When Be2C [Fm-3m] is calculated with HSE06+D3, the computed min. direct gap is 5.25 eV. We ran vdW-DF-cx on SnSr2S3F2 [Pnma, orthorhombic] and found that its computed min. direct gap is 1.99 eV. We ran vdW-DF-cx on Ruddlesden–Popper Ti2Sr3O7 and found that its computed min. direct gap is 2.19 eV. We ran HSEsol on magnesiochromite (magnesium chromite) and found that its computed min. direct gap is 4.63 eV. Experimentally, MgCr2O4 (Fd-3m) has a band gap of 3.1 eV (nanostructure). We ran HISS on vacancy-ordered double perovskite Rb2TeBr6 [Fm-3m] (on the r2SCAN+rVV10 structure) and found that its computed min. direct gap is 2.96 eV. We ran G0W0 from r2SCAN on KSb5S8 [Pc, monoclinic] (on the r2SCAN+rVV10 structure) and found that its computed min. direct gap is 2.38 eV. In the lab, it shows an optical gap of 1.82 eV (crystalline). We ran DFT-HSE06 on W2BiErO9 [Pnma, orthorhombic] (on the r2SCAN structure) (remark: 4f levels left out) and found that its computed min. direct gap is 4.36 eV. When dipotassium magnesium dicarbonate (K2Mg(CO3)2) [R-3m, rhombohedral] is calculated with PBE0, the computed min. direct gap is 7.02 eV. We ran r2SCAN0 on Sr2Bi2O5 [Pnma] and found that its computed min. direct gap is 4.29 eV. We ran DFT-PBE on lead(II) metasilicate (PbSiO3) [P2/c, monoclinic] and found that its computed min. direct gap is 3.21 eV. When Sn2Na3ClF6 [R-3c, rhombohedral] (on the r2SCAN structure) is calculated with G0W0 from r2SCAN, the computed min. direct gap is 5.97 eV. When wurtzite magnesium telluride [P63mc, hexagonal] (on the r2SCAN+rVV10 structure) is calculated with CAM-B3LYP, the computed min. direct gap is 5.99 eV. In experiments on it, the band gap is 3.49 eV (β, wurtzite, direct). We ran HSE06+D3 on PbLi2GeS4 [I-42m, tetragonal] and found that its computed min. direct gap is 3.11 eV. When RbSn2Br5 [I4/mcm] is calculated with rVV10, the computed min. direct gap is 2.40 eV. Experiment gives it an optical gap of 3.2 eV (powder, optical spectroscopy). We ran r2SCAN0 on α-cuprous thiocyanate (on the r2SCAN structure) and found that its computed min. direct gap is 4.65 eV. Experimentally, CuSCN (rhombohedral beta-CuSCN, R3m) has a smallest direct gap of 3.84 eV (film, UV-vis absorption). We ran G0W0 from HSE06 on Cd2SrSb2 [P-3m1, trigonal] (on the r2SCAN+rVV10 structure) and found that its computed min. direct gap is 0.81 eV. We ran TASK on vacancy-ordered double perovskite dicesium tin hexaiodide (on the r2SCAN+rVV10 structure) and found that its computed min. direct gap is 0.77 eV. We ran AM05 on perovskite potassium trifluoromagnesate [Pm-3m, cubic] and found that its computed min. direct gap is 7.46 eV. When indium trichloride (InCl3) [C2/m, monoclinic] is calculated with PBE0, the computed min. direct gap is 5.94 eV. When thallium bismuth ditelluride (TlBiTe2) [R-3m, rhombohedral] (on the r2SCAN+rVV10 structure) is calculated with G0W0 from HSE06, the computed min. direct gap is 0.80 eV. We ran revPBE on zircon-type gadolinium orthovanadate and found that its computed min. direct gap is 2.97 eV. When monoclinic zinc diarsenide (on the r2SCAN structure) is calculated with G0W0 from r2SCAN, plus r2SCAN's shift by spin-orbit coupling, the computed min. direct gap is 0.99 eV. In experiments on it, the band gap is 0.92 eV. We ran HISS on BiPS4 [Ibca] (on the r2SCAN+rVV10 structure) and found that its computed min. direct gap is 2.63 eV. We ran PBE0 on cadmium thiochromite thiospinel and found that its computed min. direct gap is 2.81 eV. We ran r2SCAN+D3 on β-Mo2Bi2O9 (remark: D3 may have made this false) and found that its computed min. direct gap is 2.98 eV. As measured, Mo2Bi2O9 (P21/c) has an optical gap of 2.7 eV (direct transition assumed, diffuse reflectance Tauc plot). When monoclinic germanium monophosphide is calculated with DFT (LDA), the computed min. direct gap is 0.24 eV. When it is measured, the band gap is 0.9 eV. When ZnCs2Ge3Te8 [P212121, orthorhombic] is calculated with r2SCAN0, the computed min. direct gap is 2.14 eV. When it is measured, the band gap is 1.07 eV (orthorhombic). We ran DFT-r2SCAN on CaZnOS [P63mc] and found that its computed min. direct gap is 3.37 eV. As measured, CaZnOS (P63mc) has a band gap of 3.7 eV (experimental value quoted from Sambrook et al. 2007). We ran HSE06, corrected for spin-orbit coupling on PbVO2(SeO3)F [Pbca] and found that its computed min. direct gap is 4.23 eV. When minium (trilead tetraoxide) (on the r2SCAN structure) is calculated with evGW0, the computed min. direct gap is 2.71 eV. We ran an optimally tuned hybrid on SmCsGeSe4 [P212121, orthorhombic] (on the r2SCAN+rVV10 structure) (remark: 4f levels left out) and found that its computed min. direct gap is 3.30 eV. As measured, it has a band gap of 2.2 eV. We ran an optimally tuned hybrid with spin-orbit coupling on cubic perovskite barium zirconium oxide (on the r2SCAN structure) and found that its computed min. direct gap is 5.50 eV. Experimentally, BaZrO3 (Pm-3m) has a smallest direct gap of 4.86 eV (cubic perovskite, UV-visible transmittance).